Calculated properties

Ti2Ta3 (space group R-3m)
functional: DFT (LDA)
average volume per atom: 16.7 Å³ per atom

Ag2TlGaSSe3 (space group P1)
functional: DFT-PBEsol
K_0: 54 GPa

ordered Zn0.5Hg0.5S (space group Pmn2_1), -0.75% biaxial strain in the (001) plane
functional: TASK
theoretical band-gap energy: 1.72 eV

Sc2As (space group P4/nmm)
functional: DFT-PBEsol
product of resistivity and electron mean free path in the ab plane: 11.77 10⁻¹⁶ Ω m²
out-of-plane (c-axis) ρλ product: 81.68 10⁻¹⁶ Ω m²
isotropic Poisson ratio (VRH): 0.227
speed of sound (longitudinal, polycrystalline): 6.037 km s⁻¹
polycrystalline transverse sound velocity: 3.589 km s⁻¹
Debye temperature from elastic constants: 441.8 K

Sc3InBN5 (space group Imm2)
functional: r²SCAN+SOC
m_h* (harmonic average over directions): 0.713 m_e

CsRb4AgO2Te (space group P4/mmm)
functional: r²SCAN+D4
remark: doubtful
m_h* (harmonic average over directions): 2.228 m_e

LaScCu2O2Te2 (space group P4mm), on the lattice of LuScCu2O2Te2
functional: DFT-PBEsol
lowest zone-centre optic mode frequency (negative when imaginary): 65.46 cm⁻¹

CuAlSeS (space group Pm)
functional: optB88-vdW
formation enthalpy: -0.73 eV per atom

B1 lead selenide
functional: PET-OMAD-S (machine-learned potential)
average volume per atom: 28.4 Å³ per atom
measured: volume = 28.71 Å³/atom (diffraction)

K3BAsP (space group Cc)
functional: DFT-PBEsol
K_0: 19 GPa

ordered CdS0.25Se0.25Te0.5 (space group R3m), +1% biaxial strain in the (0001) plane
functional: DFT-r2SCAN
average volume per atom: 31.4 Å³ per atom

silver nitrate (space group R-3c)
functional: DFT-PBEsol
remark: without LO-TO splitting
maximum zone-center phonon frequency (no LO-TO splitting): 442 cm⁻¹

ScYO4 (space group Cm)
functional: DFT-PBEsol
formation enthalpy: -3.00 eV per atom

Sn3Ge2C (space group I-4m2), +2% uniaxial strain along [001], other dimensions held
functional: DFT-HSE06
remark: without LO-TO splitting
maximum zone-center phonon frequency (no LO-TO splitting): 462 cm⁻¹

Bi3AsSe6 (space group R3m), -1% biaxial strain in the (0001) plane
functional: HISS
theoretical direct band gap: 0.737 eV

AuCrS2 (space group R-3m), -2% biaxial strain in the (10-10) plane
functional: DFT-PBEsol
maximum zone-centre vibrational frequency of the computational cell: 450.4 cm⁻¹
max. atomic spin moment m_s: 2.649 μ_B
energy relative to the unstrained structure: 10.89 meV atom⁻¹
average in-plane normal stress (+ tensile, − compressive): -4.823 GPa

CdCN2 (space group I-42d)
functional: HISS
theoretical band-gap energy: 4.49 eV

BaPbHf2O6 (space group Cm)
functional: HISS
average volume per atom: 15.7 Å³ per atom

MgLu2SiO6 (space group R-3)
functional: DFT-PBEsol
elastic tensor component C44: 59.01 GPa
maximum zone-centre vibrational frequency of the computational cell: 758.3 cm⁻¹
isotropic Poisson ratio (VRH): 0.291
speed of sound (longitudinal, polycrystalline): 5.575 km s⁻¹
polycrystalline transverse sound velocity: 3.028 km s⁻¹
Debye temperature from elastic constants: 465.5 K

rock-salt strontium oxide (space group Fm-3m), -2.4% uniaxial strain along [111], other dimensions held
functional: M05
theoretical direct band gap: 6.124 eV
measured: unstrained SrO (NaCl type, Fm-3m): smallest direct gap = 5.79 eV (single crystal, 2 K, direct gap at X point)

V2PdN (space group R3m)
functional: r²SCAN+rVV10
average volume per atom: 11.4 Å³ per atom

ordered Mg0.25Cd0.25Hg0.25Zn0.25S (space group Pm)
functional: DFT-PBEsol
theoretical band-gap energy: 1.16 eV

InGa2BN4 (space group R3m)
functional: DFT-HSE06
formation enthalpy: -0.16 eV per atom

In3P2As (space group C222)
functional: DFT-r2SCAN
lowest zone-centre optic mode frequency (negative when imaginary): 58.59 cm⁻¹
directionally averaged lattice thermal conductivity κ_L at room temperature: 38.37 W/m-K
average κ_L at room temperature (isotopically pure): 38.51 W/m-K

YLuF2Cl4 (space group C2)
functional: rev-vdW-DF2
remark: doubtful
m_h* (harmonic average over directions): 1.330 m_e

Al3BN2Sb2 (space group P3m1)
functional: DFT-r2SCAN
density of electronic states g(E) within roughly 0.2 eV on either side of the Fermi level: 0.171 states/eV per atom

Ba3Sr4O7 (space group Immm), -2.4% uniaxial strain along [001]
functional: DFT-r2SCAN
remark: without LO-TO splitting
maximum zone-center phonon frequency (no LO-TO splitting): 447 cm⁻¹

CoTeI (space group Pmmn)
functional: DFT (LDA)
average volume per atom: 25.0 Å³ per atom

Cu2ZnSnSe3S (space group Cm)
functional: PET-MAD-S 1.6 (machine-learned potential)
lowest zone-centre optic mode frequency (negative when imaginary): 63.34 cm⁻¹

BaHfP2O8 (space group C2/m)
functional: DFT-r2SCAN
lowest zone-centre optic mode frequency (negative when imaginary): 45.66 cm⁻¹
ε_∞ (isotropic average): 2.829
mean long-wavelength refractive index: 1.682

BaPdO3 (space group P6_3mc)
functional: DFT-HSE06
average volume per atom: 15.1 Å³ per atom

CaY2O4 (space group Fd-3m)
functional: MACE-MPA-0 (machine-learned potential)
average volume per atom: 16.2 Å³ per atom